Calculated properties

Compound & Symmetry & Case & Method & Remark & Calculated electronic band gap [eV] & expt. \\
\hline
Ag2ScGaS4 & I-42m & - & evGW0@r2SCAN & - & 2.96 & - \\
rhombohedral Cr3 Cu2 S8 Ta1 & #166 & - & PBEsol & not the ground state & 0.00 & - \\
monoclinic Al6 As1 In2 P1 Sb6 & #8 & -3% biaxial strain in the (001) plane & PBEsol & - & 0.00 & - \\
rhombohedral Cr1 Hf2 Mn3 & #166 & -1.2% biaxial strain in the (10-10) plane & PBEsol & - & 0.00 & - \\
monoclinic C₂H₂N₆O₄ & #14 & at 4 GPa & LDA & - & 2.80 & - \\
Ca2HfTiO6 & I4/m & - & GW (G0W0 from r2SCAN) & - & 4.92 & - \\
tetragonal Al2 Ba1 Hf1 O6 & #121 & - & r²SCAN & - & 3.89 & - \\
tetragonal Ba2 Mn1 N1 Pt1 & #123 & at 4 GPa & HSE06 & - & 0.00 & - \\
rhombohedral C4 Nb2 Si1 Zr1 & #160 & - & optPBE-vdW & - & 0.00 & - \\
Sb2SSe2 & Cc & - & HSE06 & - & 1.16 & Sb2SSe2 (alloy, Pnma): band gap 1.25 eV (nanostructure, optical absorption) \\
LiZn5Ga4 & R-3m & - & HSE06 & - & 0.00 & - \\
orthorhombic O6 Si2 Zr1 & #21 & at 5 GPa & PBEsol & - & 5.08 & - \\